Calculated properties

Task: estimate the PBEsol result for hexagonal Na6CTe (P-6m2, hexagonal).
Answer: volume 25 Å³ per atom

Task: estimate the rev-vdW-DF2 result for monoclinic manganese phosphorus trisulfide (MnPS3) (C2/m, monoclinic) (-1.6% (001) biaxial strain).
Answer: volume 19 Å³ per atom

Q: What does SevenNet-0 (machine-learned potential) give for Na6PBi (R-3m)?
A: The volume is 25 Å³ per atom.

Task: estimate the PBE result for CaCuO2 (P4/mmm).
Answer: volume 12 Å³ per atom

When Bi8Te9 (R-3m) is measured, the volume is 34.02 Å³/atom (diffraction).
Task: estimate the PET-OMAD-S+D3(BJ) (machine-learned potential) result for Bi8Te9 (R-3m).
Answer: volume 32 Å³ per atom

Experiment gives SrGa4 (I4/mmm) a volume of 21.19 Å³/atom (diffraction).
Q: What does PBEsol give for SrGa4 (I4/mmm)?
A: The volume is 21 Å³ per atom.

Q: What does PBE give for tetragonal VWN2 (P4/mmm, tetragonal) (remark: doubtful)?
A: The volume is 10 Å³ per atom.

Q: What does MACE-MPA-0 (machine-learned potential) give for orthorhombic ZnCaAsI (Pmm2, orthorhombic)?
A: The volume is 35 Å³ per atom.